crystal; symmetry; case; experimental value; functional; remark; result
1T-NbS2; P-3m1; -; NbS2 (phase not stated): formation enthalpy = -356 kJ/mol, or -1.23 eV/atom (298.15 K); r2SCAN; doubtful: it includes the strain energy of another functional's geometry; E_form -1.19 eV atom⁻¹
Mg2SiGeO6; Amm2, orthorhombic; SL with (m, n) = (2, 2); -; MACE-MPA-0 (machine-learned potential); -; E_form -2.41 eV atom⁻¹
Li2Lu2Pd2SiGe; P3m1, trigonal; SL with (m, n) = (3, 3); -; r2SCAN; -; volume 16.1 Å^3/atom
AgAu6In; P-6m2; -; -; r2SCAN; -; volume 17.9 Å^3/atom
MgCdAt4; P222_1, orthorhombic; SL with (m, n) = (2, 2); -; PET-MAD-S 1.6 (machine-learned potential); doubtful: it relaxed to a cell whose proportions differ from the given one's by over 8%; B0 10 GPa
YbPt2As2; Fmmm, orthorhombic; -; -; HSE06; doubtful: it includes the strain energy of another functional's geometry; E_form -0.77 eV atom⁻¹
Co2PtAl3; P4/mmm, tetragonal; -; -; PBEsol; -; E_form -0.73 eV atom⁻¹
Cd2C3; C2/m, monoclinic; -; -; r2SCAN; -; median photon energy hν for optical transitions 4.442 eV
tetragonal SnO; -; -; band gap = 0.7 eV; r2SCAN+D3(BJ); doubtful: the gap is so narrow that the bands may be crossed or inverted; calculated bandgap 0.05 eV
ZrTiTe4; P2/m, monoclinic; -; -; HSE06+D3(BJ); -; electronic density of states near the Fermi level (within about 0.4 eV) 0.251 states/eV per atom
MgAsP; I2_12_12_1, orthorhombic; SL with (m, n) = (1, 1); -; SG4; doubtful; static εr 15.1
Ca4Co3Ir3Pb2; R-3m, rhombohedral; SL with (m, n) = (1, 1); -; r2SCAN; -; net spin moment 0.35 Bohr magnetons per atom
TiWRu6Al4; Pmmm, orthorhombic; SL with (m, n) = (1, 1); -; MS-B86bl; -; calculated bandgap 0.00 eV
CaMgSbI; -; two-dimensional (2D) nanosheet, parallel-stacked bilayer, I on top of Sb; -; rVV10; -; CBM depth below vacuum 3.75 eV
VRh; Cmmm; -; -; r2SCAN; -; E_form -0.44 eV atom⁻¹
CsRbCaMgSb2; Pmm2, orthorhombic; SL with (m, n) = (1, 1); -; TASK; doubtful; mh* (harmonic average over directions) 1.001 m_0